Computed values

We ran DFT-PBEsol on Co₂Ge₂La in No. 139 and found that its mean atomic volume is 16.5 Å³/atom. When GeO₄W in No. 52 is calculated with DFT-PBE, the mean atomic volume is 13.7 Å³/atom. When Ge₄Sn in No. 12 is calculated with PET-OMAD-S (machine-learned potential), the mean atomic volume is 25.0 Å³/atom. When C₂KLaO₆ in No. 8 ((001) biaxial strain, ε = -1.5%) is calculated with PET-MAD-S 1.6 (machine-learned potential), the mean atomic volume is 13.2 Å³/atom. When FGaMnO₅Sr₂ in No. 47 is calculated with DFT-PBEsol (remark: not the ground state), the mean atomic volume is 11.3 Å³/atom. When Na₂Se₃ (disodium triselenide) in No. 36 is calculated with PBE+D3(BJ), the mean atomic volume is 23.8 Å³/atom. When Cs2ClBr in P4/mmm is calculated with PBEsol+D3(BJ), the mean atomic volume is 34.0 Å³/atom. In experiments on unstrained As4Ba3Sn2 (P21/c), the volume is 32.65 Å³/atom (diffraction). When As₄Ba₃Sn₂ in No. 14 (uniaxially strained by +1.2% along [001]) is calculated with PET-MAD-S 1.6+D3(BJ) (machine-learned potential), the mean atomic volume is 32.9 Å³/atom. When SSe₂TeZn₄ in No. 82 (uniaxially strained by +1.5% along [100]) is calculated with PET-OMAD-S (machine-learned potential), the mean atomic volume is 22.9 Å³/atom. When Al₅AsC₃ in No. 186 is calculated with DFT-PBEsol, the mean atomic volume is 13.5 Å³/atom. When Se₄SnZr in No. 115 (external pressure of 2 GPa) is calculated with DFT (LDA), the mean atomic volume is 23.4 Å³/atom. When Cd2Zn in P63/mmc (at 6 GPa) is calculated with PET-OMat-S (machine-learned potential), the mean atomic volume is 18.7 Å³/atom. When CaYAl8 in Cmmm is calculated with DFT (LDA), the mean atomic volume is 19.5 Å³/atom. When Ru₂Si₂Y in No. 139 is calculated with DFT-r2SCAN, the mean atomic volume is 16.6 Å³/atom. When As₂B₃N₆Sc in No. 156 (external pressure of 8 GPa) is calculated with GFN1-xTB (tight binding), the mean atomic volume is 9.1 Å³/atom. We ran DFT-r2SCAN on Pd₃Pt₂RuSi₃ in No. 6 (uniaxially strained by -1.5% along [100]) and found that its mean atomic volume is 14.4 Å³/atom. Measurements on unstrained Cu2O (Pn-3m) find a volume of 12.97 Å³/atom (diffraction). We ran DFT-PBEsol on Cu₂O (dicopper oxide) in No. 224 (uniaxially strained by +2% along [111]) and found that its mean atomic volume is 12.6 Å³/atom. We ran PET-MAD-S 1.6 (machine-learned potential) on O₆SnSr₂Ti in No. 225 and found that its mean atomic volume is 12.7 Å³/atom. When HgSiN2 in P-6m2 is calculated with PBE+D3(BJ), the mean atomic volume is 14.5 Å³/atom. When As₄Mo₄PW in No. 8 is calculated with PET-MAD-S 1.6 (machine-learned potential), the mean atomic volume is 15.8 Å³/atom. When Ag₂GeO₄Pb in No. 164 (external pressure of 6 GPa) is calculated with DFT-r2SCAN, the mean atomic volume is 14.3 Å³/atom. We ran DFT-PBE on O₄TaTi in No. 119 (uniaxially strained by +3% along [100]) and found that its mean atomic volume is 12.5 Å³/atom. We ran rev-vdW-DF2 on WTaS4 in P-3m1 and found that its mean atomic volume is 18.8 Å³/atom. When B5P3As2 in R3m (+2% biaxial strain in the (0001) plane) is calculated with DFT-PBEsol, the mean atomic volume is 12.8 Å³/atom.